Calculated properties

- BaZnSi (space group P-6m2): optB88-vdW DOS within ~0.2 eV of E_F 0.513 states/eV per atom, average Fermi velocity 1.937 10⁵ m/s
- Ti2Al (space group Cmcm): PBEsol DOS within ~0.2 eV of E_F 0.985 states/eV per atom, direction-averaged Drude plasma frequency 2.991 eV, mean ρ_0 × λ over crystal directions 13.69 10⁻¹⁶ Ω m²
- γ-FeSi2, +3.6% biaxial strain in (001), no Poisson relaxation: PBEsol DOS within ~0.2 eV of E_F 0.921 states/eV per atom, average Fermi velocity 3.869 10⁵ m/s, strain energy 36.54 meV atom⁻¹, direction-averaged in-plane stress σ_ip (positive for tension) 11.95 GPa
- As1 Ba1 Cu2 P1 (space group I4mm), with the lattice vectors of BaRh2AsP: PBEsol DOS within ~0.2 eV of E_F 0.507 states/eV per atom, direction-averaged Drude plasma frequency 4.359 eV, ab-plane unscreened plasma frequency 4.716 eV, ω_p ∥ c 3.540 eV, mean ρ_0 × λ over crystal directions 14.69 10⁻¹⁶ Ω m², product of resistivity and electron mean free path in the ab plane 12.46 10⁻¹⁶ Ω m²
- B1 Co2 (space group I4/mcm), (001) biaxial strain, ε = +1.6%: AM05+SOC DOS within ~0.2 eV of E_F 1.201 states/eV per atom, maximum local spin moment 0.999 μB, max. abs. orbital moment on a single atom 0.038 μB [lab value: unstrained B1 Co2 (I4/mcm): ordered moment 0.81 μB (single crystal, for Co, magnetometry)]
- hexagonal Pd2Ge (space group P-62m), +3% biaxial strain in (0001), no Poisson relaxation: HISS DOS within ~0.2 eV of E_F 0.186 states/eV per atom, strain energy 30.17 meV atom⁻¹, direction-averaged in-plane stress σ_ip (positive for tension) 9.948 GPa
- Mn1 Ta1 Zr2 (space group Immm): LDA DOS within ~0.2 eV of E_F 0.976 states/eV per atom, average Fermi velocity 3.663 10⁵ m/s
- MoPt2-type WPt2, pressurized to 12 GPa: HSE06 DOS within ~0.2 eV of E_F 0.421 states/eV per atom, average Fermi velocity 7.043 10⁵ m/s